Calculated properties

Ru3Sn7 (Im-3m), Os substituting for Ru, 1 in 12 by HSE06 (remark: doubtful) → theoretical widest gap near the Fermi level 0.212 eV; vs experiment: undoped Ru3Sn7 (Im-3m): band gap 0 eV (metallic, no gap)
TaNbO5 (tantalum niobium oxide) (Cc, monoclinic) by r2SCAN → theoretical widest gap near the Fermi level 3.314 eV, theoretical gap between filled and empty levels 3.314 eV
Bi3SbSeTe5 (Cm, monoclinic), neutral V_Bi (site 2 of 3), periodic cell with 30 atoms by r2SCAN50 (remark: doubtful: the run may have ended in a false, metastable or unconverged electronic or spin state) → theoretical widest gap near the Fermi level 0.372 eV, theoretical gap between filled and empty levels 0.000 eV, net spin moment of the cell 0.500 μB, largest spin moment on one atom 0.590 μB
Ta2Sn3SSe9 (P1, triclinic), neutral V_Se (site 9 of 9), periodic cell with 30 atoms by HSE06+D3(BJ) → theoretical widest gap near the Fermi level 0.608 eV, theoretical gap between filled and empty levels 0.608 eV